When coesite (SiO2) (C2/c, monoclinic) (under biaxial strain of +2% in the (100) plane) is calculated with GW (G0W0 from r²SCAN), the computed smallest direct gap is 8.877 eV and the median energy of the optical transitions is 16.97 eV. As measured, unstrained SiO2 (P42/mnm) has an optical gap of 8.75 eV (single crystal, 290 K, optical absorption threshold).
We ran r²SCAN on monoclinic ordered Ba0.5Sr0.5AgAuSnSe4 (P2, monoclinic) (under biaxial strain of -2% in the (001) plane) and found that its computed smallest direct gap is 0.732 eV.
When CI3F3Si (C2/m) (at 1.5 GPa) is calculated with HSE06+D3, the computed smallest direct gap is 3.827 eV and the hole mass (harmonic mean over directions) is 1.709 m_e.
We ran LDA on tetragonal CH4N2Se (P4/nmm, tetragonal) (at p = 2 GPa) and found that its computed smallest direct gap is 3.509 eV.
When Te (C2/c) is calculated with M05, the computed smallest direct gap is 2.128 eV. In the lab, Te (P3121) shows a band gap of 0.32 eV (300 K, direct).
When MgZnC2N4 (R-3m) is calculated with LDA, the computed smallest direct gap is 2.826 eV.
When monoclinic Ca3MgZn2N2As2 (Pm, monoclinic) is calculated with HSE06, the computed smallest direct gap is 1.184 eV and the median energy of the optical transitions is 4.833 eV.
We ran HSE06+D3 on triclinic C6H6In2F2O4 (P-1, triclinic) (at p = 2 GPa) and found that its computed smallest direct gap is 4.382 eV.
We ran evGW0@r²SCAN on rhombohedral Be2Zn5S7 (R3m, rhombohedral) (under biaxial strain of +3% in the (0001) plane) and found that its computed smallest direct gap is 4.047 eV.
We ran r²SCAN+rVV10 on As2S3 (Pnma) and found that its computed smallest direct gap is 1.375 eV. As measured, As2S3 (phase not stated) has a smallest direct gap of 2.8 eV (single crystal, absorption).
We ran HSE03 on monoclinic Al2NP (Cm, monoclinic) and found that its computed smallest direct gap is 1.315 eV.
When tetragonal Rb3NbO4 (I-42m, tetragonal) is calculated with HSE06, the computed smallest direct gap is 4.761 eV and the hole mass (harmonic mean over directions) is 3.720 m_e.